Formula; Symmetry; System; Method; Result; measured
Bi2SeTe2; -; ultrathin sheet; GGA-PBEsol; "lattice constant a 4.261 Å; mean distance to the nearest neighbour 3.037 Å; height between the outermost atoms 7.204 Å"; -
ordered Ta0.375Nb0.625N; P3m1; uniaxial [0001] strain of +1%; r²SCAN; "lattice constant a 2.943 Å; lattice constant c 23.29 Å; density 10.64 g/cm³; mean distance to the nearest neighbour 2.234 Å; shortest distance from N to its first shell of neighbours 2.229 Å; longest distance from N to its first shell of neighbours 2.246 Å"; -
SnBi4Te7; P-3m1; +1.5% biaxial strain in the (0001) plane; rev-vdW-DF2; "lattice constant a 4.505 Å; lattice constant c 23.72 Å; density 7.359 g/cm³; mean distance to the nearest neighbour 3.139 Å; shortest distance from Bi to its first shell of neighbours 3.102 Å; longest distance from Bi to its first shell of neighbours 3.294 Å"; unstrained SnBi4Te7 (trigonal, P-3m1): a = 4.404 Å
Pb4SnS3Te2; I4mm; +3% (001) biaxial strain; LDA; "lattice constant a 4.430 Å; lattice constant c 29.99 Å; density 7.331 g/cm³; mean distance to the nearest neighbour 2.897 Å; shortest distance from Pb to its first shell of neighbours 2.840 Å; longest distance from Pb to its first shell of neighbours 3.312 Å"; -
Zr6FeTe2; P-62m; -; r²SCAN; "lattice constant a 7.810 Å; lattice constant c 3.606 Å; density 7.484 g/cm³; mean distance to the nearest neighbour 2.808 Å; shortest distance from Zr to its first shell of neighbours 2.591 Å; longest distance from Zr to its first shell of neighbours 3.606 Å"; a = 7.752, c = 3.626 Å (single crystal, single-crystal diffraction)
InAl2N3; Cm; -0.8% (100) biaxial strain; GGA-PBE; "lattice constant a 12.12 Å; lattice constant b 3.228 Å; lattice constant c 7.683 Å; density 4.806 g/cm³; mean distance to the nearest neighbour 1.937 Å; shortest distance from Al to its first shell of neighbours 1.859 Å"; -
Y3Co6Al2; Im-3m; -; GGA-PBE; lattice constant a 8.892 Å; -
ordered NbAs0.5P0.5; Cm; -; GGA-PBE; "lattice constant a 12.07 Å; lattice constant b 3.412 Å; lattice constant c 10.21 Å; density 7.198 g/cm³; mean distance to the nearest neighbour 2.561 Å; β of the conventional cell 106.3 °"; -
ordered Sc0.6In0.2Al0.2N; R3m; +2% (0001) biaxial strain; GGA-PBEsol; "lattice constant a 3.202 Å; lattice constant c 37.98 Å; density 5.122 g/cm³; mean distance to the nearest neighbour 2.219 Å; shortest distance from N to its first shell of neighbours 2.143 Å; longest distance from N to its first shell of neighbours 2.335 Å"; -
Cs2CuNbSe4; Fddd; under 1 GPa pressure; GGA-PBEsol; "lattice constant a 5.696 Å; lattice constant b 14.09 Å; lattice constant c 24.56 Å; density 4.977 g/cm³; mean distance to the nearest neighbour 2.700 Å; shortest distance from Se to its first shell of neighbours 2.405 Å"; Cs2CuNbSe4 (Fddd): a = 5.804, b = 14.486, c = 25.418 Å (293 K, diffraction, on the paper's own axes)
ordered Mo0.5W0.5O3; P4mm; -; GGA-PBE; "lattice constant a 5.331 Å; lattice constant c 4.066 Å; density 5.400 g/cm³; mean distance to the nearest neighbour 1.821 Å; shortest distance from W to its first shell of neighbours 1.761 Å; longest distance from W to its first shell of neighbours 1.913 Å"; -
CdHgTe2; P4/mmm; -0.75% uniaxial strain along [001]; LDA; "lattice constant a 4.217 Å; lattice constant c 5.906 Å; density 8.983 g/cm³; mean distance to the nearest neighbour 2.953 Å; shortest distance from Cd to its first shell of neighbours 2.953 Å; longest distance from Cd to its first shell of neighbours 2.982 Å"; -
sibirskite (CaHBO3); -; +2% (001) biaxial strain; GGA-PBE; "lattice constant a 3.667 Å; lattice constant b 9.790 Å; lattice constant c 7.999 Å; density 2.485 g/cm³; mean distance to the nearest neighbour 1.426 Å; shortest distance from Ca to its first shell of neighbours 2.374 Å"; CaHBO3 (P21/c): a = 3.567 Å (X-ray diffraction, on the paper's own axes)
Pd5CaSe; P4/mmm; -; GGA-PBEsol; "lattice constant a 4.048 Å; lattice constant c 7.088 Å; density 9.310 g/cm³; mean distance to the nearest neighbour 2.608 Å"; -
Ni11CdO16; P-4m2; -; PBE+U; "lattice constant a 5.877 Å; lattice constant c 8.464 Å"; -
ordered In0.5Ga0.25Al0.25As; Pmm2; -2.4% (100) biaxial strain; GGA-PBEsol; "lattice constant a 4.232 Å; lattice constant b 8.113 Å; lattice constant c 5.736 Å; density 5.278 g/cm³; mean distance to the nearest neighbour 2.483 Å; shortest distance from In to its first shell of neighbours 2.576 Å"; -